DFT results

Measurements on YNbO4 (C2/c) find a band gap of 4.4 eV (transmittance). Calculations on fergusonite yttrium niobate [#15] with HSE06 hybrid DFT yield a calculated band gap Eg of 5.21 eV. Calculations on the (041) surface of Sc3ZnGa2 [Cmcm] with r2SCAN meta-GGA yield a vacuum work function of 3.39 eV. With DFT (PBEsol), we obtain for orthorhombic strontium uranate a total magnetic moment per atom of 0.00 μB/atom. With r2SCAN meta-GGA, we obtain for a dilute solid solution of osmium in FeB-type titanium monosilicide a solution energy of Os on the Si site of 1.12 eV, an enthalpy of solution of Os substituting for Si at the solubility limit of 2.05 eV, a volume change per Os atom substituting for Si of 6.4 Å^3 and a solute–vacancy binding energy of Os substituting for Si of 0.50 eV. With HSE06 hybrid DFT, we obtain for YV3O9 [C2/c] a cell volume per atom of 18.5 Å3/atom. Calculations on titanium nitride fluoride (TiNF) [#59] with the study of doping limits (r2SCAN+rVV10, against HSE06's band edges) yield a CBM energy minus n-type Fermi-level pinning energy of -0.08 eV and a p-type dopability limit above the valence band edge of 0.89 eV. Calculations on a dilute solid solution of calcium in FeB-type hafnium monoboride [#62] with r2SCAN meta-GGA yield a solution enthalpy ΔH_sol of calcium of 3.23 eV, an E_sol(Ca) at the solubility limit of 3.23 eV and a lattice volume change per dissolved calcium atom of 5.6 Å^3. With r2SCAN+U, we obtain for FeTiSbO6 [#102] a calculated min. direct gap of 2.16 eV. With r2SCAN+rVV10, we obtain for Ag2SiTe2Se [#44] a shear modulus μ of 13 GPa and a modulus of elasticity of 35 GPa. Calculations on the (101) facet of strontium molybdate(IV) (SrMoO3) [#74] with the study of adsorption in BEEF-vdW (on RPBE's structures) yield a BEEF-vdW ensemble uncertainty in the O adsorption energy of 0.25 eV. With r2SCAN+U, we obtain for RbNiAsO4 [#148] a ρ of 4.35 g/cm³ and a formation energy with respect to competing phases of -41 meV/atom. With r2SCAN meta-GGA, we obtain for Na6MgAl4Si13O36 [#5] a total magnetic moment per atom of 0.00 μB/atom.